Simulation summary

Calculations on cubic TiIrCuAl [F-43m, cubic] with r2SCAN yield a computed bandgap energy of 0.0 eV.
Calculations on tetragonal CaMnSn [P4/nmm, tetragonal] with PBEsol (remark: not the ground state) yield a frequency of the lowest Γ-point optical mode (negative values denote imaginary frequencies) of 66.28 cm^-1.
With r2SCAN+rVV10, we obtain for Mg3NiO4 [Pm-3m] (+3% uniaxial strain along [110], other dimensions held) a magnetic moment per atom of 0.0 μ_B/atom.
Calculations on monoclinic FeB2O4 [C2/c, monoclinic] with r2SCAN (remark: not the ground state) yield a maximum site-projected spin moment of 3.617 Bohr magnetons.
Calculations on tetragonal Mg3TaIr4 [P4/mmm, tetragonal] with rev-vdW-DF2 yield a density of electronic states g(E) within roughly 0.2 eV on either side of the Fermi level of 0.205 states/eV per atom.
In experiments on unstrained ZrN (Fm-3m), the volume is 11.99 Å³/atom (diffraction). Calculations on hexagonal zirconium(III) nitride [P-62m, hexagonal] (+2.4% biaxial strain in the (0001) plane) with LDA yield a volume of 13 Å3/atom.
Calculations on rhombohedral Ba2MgCu [R3m, rhombohedral] with HSE06 yield a density of electronic states g(E) within roughly 0.2 eV on either side of the Fermi level of 0.737 states/eV per atom and an average band velocity magnitude at EF of 4.387 10⁵ m/s.
With PBEsol, we obtain for tetragonal AgNiP [I4/mmm, tetragonal] a bulk modulus B0 of 140 GPa.
With LDA, we obtain for trigonal CdMg5S5Se [P3m1, trigonal] a heat of formation of -1.4 eV atom⁻¹.
With LDA, we obtain for KBe4As3 [P4/mmm] (remark: doubtful: it includes the strain energy of another functional's geometry) a heat of formation of -0.3 eV atom⁻¹.
With r2SCAN, we obtain for hexagonal KScTe2 [P63/mmc, hexagonal] a density ρ of 4.312 g/cm³, a mean nearest-neighbor separation of 3.097 Å, a lattice parameter a of 4.297 Å, a unit-cell parameter c of 16.34 Å and a mean bond length between the K site and its 6 nearest neighbours of 3.498 Å.
With PBEsol, we obtain for monoclinic InBY4Sb6 [Cm, monoclinic] a volume of 31 Å3/atom.
Calculations on monoclinic scandium orthovanadate [P2/c, monoclinic] (-2.4% uniaxial strain along [010], other dimensions held) with PET-MAD-S 1.6+D3(BJ) (machine-learned potential) yield an energy relative to the unstrained structure of 3.811 meV per atom and a uniaxial stress (tension positive) of -5.328 GPa.
Calculations on Cs2H2S [I4/mmm] (on the lattice of Rb2H2S) with r2SCAN yield a computed bandgap energy of 3.0 eV.
Calculations on tetragonal Ca2CdSe2F2 [P-4m2, tetragonal] with LDA (remark: without LO-TO splitting) yield a top zone-centre optical mode of 353 cm^-1.
Calculations on 1T-TiSe2 [P-3m1] (+4.5% shear strain between [1-100] and [0001]) with r2SCAN+D3(BJ) yield a mean nearest-neighbor separation of 2.543 Å, a minimum distance from Ti to its nearest neighbors of 2.543 Å and a distance from Ti to its farthest first-shell neighbor of 2.548 Å.